Computed values

InTe [P63/mmc], sheet, 3 layers
functional: PBE+D3(BJ)
ionization potential: 4.89 eV

PbSnTe2, (110)-cut slab, about 10 Å thick ({100} on the underlying cubic axes), with Ge for the outermost Sn
functional: LDA
electron affinity (EA): 4.42 eV

WMo2VS8 [Cm], neutral W-on-Mo antisite (site 1 of 2), 24-atom cell
functional: optB88-vdW
electronic density of states near the Fermi level (within about 0.4 eV): 0.240 states/eV per atom

MoN [P63/mmc], (11-20) surface, 7.1 Å film
functional: vdW-DF-cx
electronic density of states near the Fermi level (within about 0.2 eV): 0.604 states/eV per atom

hexagonal NiSb, neutral Ni vacancy, 48-atom cell
functional: PBEsol
electronic density of states near the Fermi level (within about 0.4 eV): 0.622 states/eV per atom

NaCl-type LiBr
functional: PBE
ΔH_f: -1.61 eV atom⁻¹
expt.: formation enthalpy -350.2 kJ/mol (298 K, thermochemical tables)

MnFeNi2 [Pmmm]
functional: MACE-MPA-0 (machine-learned potential)
remark: doubtful: it relaxed to a cell whose proportions differ from the given one's by over 8%
cell volume per atom: 11.6 A^3/atom

rutile-type SiO2, (110) surface, 14.7 Å film
functional: r²SCAN
remark: doubtful: it includes the strain energy of another functional's geometry
surface energy γ: 1.41 J/m^2
expt.: SiO2 (amorphous): mean surface energy 0.26 J/m² (296 K, total surface energy (enthalpy), heat of solution)

YScInN3, (010)-cut slab, about 7 Å thick (on the ordered crystal's own axes), with Ga for the outermost Y
functional: HSE06
electron affinity (EA): 3.90 eV

GeSiN2O [P21], neutral O vacancy, 30-atom cell, from the pure elements
functional: LDA
remark: doubtful: it includes the strain energy of another functional's geometry
energy of formation: 4.70 eV

HfN [P63/mmc], (10-10) surface, 5.5 Å film
functional: LDA
remark: doubtful
electronic density of states near the Fermi level (within about 0.2 eV): 0.332 states/eV per atom

GaAl3P2As2 [Pm], substitutional Sn on the Ga site, 1 in 4
functional: r²SCAN
lattice parameter a: 6.862 Å
cell length b: 3.954 Å
lattice constant c: 6.855 Å
average distance from the dopant site to its 4 nearest neighbors: 2.588 Å
change in average atomic volume: 1.576 %

D019 Ti3In [P63/mmc], (0001) surface, 9.5 Å film
functional: PET-OMAD-S (machine-learned potential)
surface energy γ: 1.69 J/m^2

orthorhombic PdGe, (010) surface, 3.5 Å film
functional: PBE
remark: doubtful: it includes the strain energy of another functional's geometry
surface energy γ: 0.85 J/m^2

ordered Ge0.5Si0.5O2 [Cmmm], (010) surface, 9.2 Å film
functional: HSE06@PBE
electron affinity (EA): 4.96 eV

Sr2AgAuP2 [P-6m2], neutral Ag vacancy, 24-atom cell
functional: PBE
average outward displacement of the defect's nearest neighbors: -0.025 Å
maximum displacement of a host atom from its unrelaxed position: 0.132 Å

Ca3GaAl2Sb [Imm2], (100) surface, 4.3 Å film
functional: r2SCAN+D3(BJ)-ATM
remark: doubtful: it includes the strain energy of another functional's geometry
surface energy γ: 0.87 J/m^2

Sn2GeSiO8 [Cmm2], neutral O interstitial, 24-atom cell, from the pure elements
functional: LDA
energy of formation: 2.48 eV

CaB3C3 [R3m], substitutional Zr on the Ca site, 1 in 4
functional: PBEsol
substitution energy: -0.50 eV

TiCrSb2, (10-10)-cut slab, about 14 Å thick
functional: r²SCAN
remark: doubtful
electron work function: 4.91 eV

InGaAlP3 [Cm], (010) surface, 4.0 Å film
functional: LAK
remark: doubtful: it includes the strain energy of another functional's geometry
surface energy γ: 0.69 J/m^2

PdTe2 [P-3m1]
functional: r2SCAN+rVV10
electronic density of states near the Fermi level (within about 0.2 eV): 0.472 states/eV per atom
average Fermi velocity: 6.549 10⁵ m/s

LaTe2 [Pma2], (100) surface, 11.3 Å film
functional: PBEsol
electron work function: 4.91 eV

Co2CrFe3O8 [R-3m]
functional: SevenNet-0 (machine-learned potential)
remark: not the ground state
polycrystalline shear modulus in the Voigt-Reuss-Hill approximation: 47.15 GPa
isotropic Young's modulus in the Voigt–Reuss–Hill (VRH) scheme: 125.7 GPa
max. Γ phonon freq. (computed cell): 626.7 cm-1
alloy formation enthalpy from the Fd-3m parent compounds CoFe2O4 and CoCr2O4: 6.898 meV atom⁻¹
Hill-averaged Poisson ratio: 0.333
speed of sound (longitudinal, polycrystalline): 6.160 km s⁻¹

KSbO3 [R-3], substitutional Pb on the K site, 1 in 8
functional: r²SCAN
lattice parameter a: 5.451 Å
average distance from the dopant site to its 6 nearest neighbors: 2.748 Å
change in average atomic volume: 1.788 %

Lu2Si2O7 [C2/m], (110) surface, 10.7 Å film
functional: PBE
ionization potential: 6.54 eV

RbRu2Ge2 [Fddd], (010) surface, 8.0 Å film
functional: optB88-vdW
electronic density of states near the Fermi level (within about 0.2 eV): 0.691 states/eV per atom

tetragonal HfO2, (100) surface, 3.6 Å film
functional: vdW-DF-cx
surface energy γ: 1.28 J/m^2

YNiSi3 [Cmmm], (100) surface, 7.8 Å film
functional: r²SCAN
electron work function: 4.31 eV

WMoO6 [P4cc], Nb substituting for Mo, 1 in 4
functional: PBEsol
lattice constant c: 7.977 Å
average distance from the dopant site to its 5 nearest neighbors: 1.919 Å

Zn2CdHgS4 [P-42m]
functional: MACE-MPA-0 (machine-learned potential)
shear sound speed (polycrystalline): 2.112 km s⁻¹
Θ_D (elastic): 247.1 K

L10 FePd
functional: BLYP
electronic density of states near the Fermi level (within about 0.2 eV): 0.641 states/eV per atom
average Fermi velocity: 4.648 10⁵ m/s
spin polarisation near the Fermi level: -61.91 %
largest on-site spin moment: 2.907 Bohr magnetons
expt.: ordered moment 3.01 μB (for Fe, extrapolated from room temperature to 0 K, by neutron diffraction)